trigonal AuBiSn2 (P-3m1, #164) / PET-MAD-S 1.6 (machine-learned potential) / ΔH_f 0.00 eV atom⁻¹
monoclinic LiCoF4 (P21/c, #14) / r²SCAN / maximum local spin moment 3.210 μ_B [measured: ordered moment 3.62 μB (for Co, at 2 K, by neutron diffraction, on a powder)]